Formula; Symmetry; Case; lab value; Method; Remark; Result
PbSnSeTe; R3m; -3.6% biaxial strain in the (0001) plane; -; LDA; -; volume 27.9 Å^3/atom
Zn5Fe2Sr2F18; No. 2; -; -; PBE+U; -; volume 13.3 Å^3/atom
ReCsS4; No. 141; -; -; AM05; -; computed minimum direct band gap 1.280 eV
MoW3Se8; No. 187; +0.5% biaxial strain parallel to (0001); -; PBE+D3(BJ); -; "lattice parameter along the a axis 3.296 Å; c lattice constant 25.50 Å; density 8.853 g/cm³; average nearest-neighbor distance ⟨d_NN⟩ 2.537 Å; min. Se–1NN distance 2.531 Å; longest Se–neighbour distance in the first coordination sphere 2.539 Å"
Mg7S5Se2; I-4m2; -; -; PBEsol; -; "Voigt–Reuss–Hill shear modulus 16.42 GPa; polycrystalline Young's modulus (Hill) 44.64 GPa; elastic stiffness c11 81.14 GPa; elastic stiffness c12 32.52 GPa; elastic stiffness c13 46.86 GPa"
Cu3Pd2; No. 123; -; -; WC; doubtful; DOS within ~0.2 eV of E_F 0.401 states/eV per atom
zinc-blende ZnS; F-43m; -1% biaxial strain in the (001) plane; unstrained ZnS (F-43m): volume = 19.78 Å³/atom (diffraction); Stillinger-Weber (force field); -; volume 19.6 Å^3/atom
Mg4GeSiO8; P3m1; -1.5% biaxial strain in the (0001) plane; -; HSE06@PBE; -; computed minimum direct band gap 5.698 eV
YLa; No. 166; at a pressure of 4 GPa; -; PET-MAD-S 1.6 (machine-learned potential); -; volume 31.3 Å^3/atom
CoRu; No. 156; -; -; PBE; -; volume 12.4 Å^3/atom
B2 RhAl; Pm-3m; -; -; PBEsol; -; "elastic stiffness c44 120.4 GPa; Poisson's ratio (Hill) 0.297; speed of sound (longitudinal, polycrystalline) 6.498 km s⁻¹; polycrystalline shear wave velocity 3.492 km s⁻¹; Θ_D (elastic) 491.9 K; free-carrier plasma energy averaged over all directions 4.855 eV"
In2CdS4; No. 82; -; In2CdS4 (Fd-3m): volume = 22.48 Å³/atom (diffraction); PBEsol; -; volume 25.2 Å^3/atom
AlGaInSb3; No. 156; -; -; PBE; -; "elastic stiffness c44 21.65 GPa; Poisson's ratio (Hill) 0.265; H_V (empirical estimate) 3.581 GPa; speed of sound (longitudinal, polycrystalline) 3.870 km s⁻¹; polycrystalline shear wave velocity 2.188 km s⁻¹; Θ_D (elastic) 227.7 K"
BiSbSe3; R3m; -; -; PBE+D3(BJ); -; elastic stiffness c44 29.90 GPa
Hf2ZrTaSi4; Pmmm; at 12 GPa; -; r2SCAN; -; "lattice parameter along the a axis 3.735 Å; lattice parameter b 4.532 Å; c lattice constant 7.472 Å; density 9.735 g/cm³; average nearest-neighbor distance ⟨d_NN⟩ 2.636 Å"
Ni2PdPtSi2Ge2; No. 6; -; -; LDA; doubtful: it includes the strain energy of another functional's geometry; formation energy from the elements -0.53 eV/atom